With GGA-PBEsol, we obtain for NbTaMo2 (Fm-3m) a formation energy from the elements of -0.2 eV per atom.

With GGA-PBEsol, we obtain for PdSe (P42/mmc) a cell volume per atom of 21 A^3/atom. As measured, PdSe (P42/mbc) has a volume of 19.50 Å³/atom (153 K, diffraction).

Calculations on GaBP₂ (P3m1) (+3% isotropic strain within the (0001) plane) with GGA-PBEsol yield a calculated smallest direct gap of 0.712 eV.

Calculations on GaInScN₃ (P3m1) with HSE yield a calculated smallest direct gap of 2.979 eV.

Calculations on ordered AlSb₀.₂₅As₀.₇₅ (I4̄2m) with GGA-PBEsol yield a m_h* (harmonic average over directions) of 0.210 m₀, a polycrystalline shear modulus in the Voigt-Reuss-Hill approximation of 36.12 GPa, an E_VRH of 91.79 GPa, an elastic stiffness coefficient c11 of 99.73 GPa and an elastic stiffness coefficient c12 of 50.20 GPa.

With PET-OMAD-S (machine-learned potential), we obtain for ordered InAs₀.₇₅Sb₀.₂₅ (I4̄2m) a formation energy from the elements of -0.2 eV per atom.

Calculations on ScIn3N4 (P3m1) with GW (G0W0 from PBE) yield a calculated E_gap of 1.1 eV.

With GGA-PBEsol, we obtain for NbVIr6 (Fm-3m) a formation energy from the elements of -0.5 eV per atom.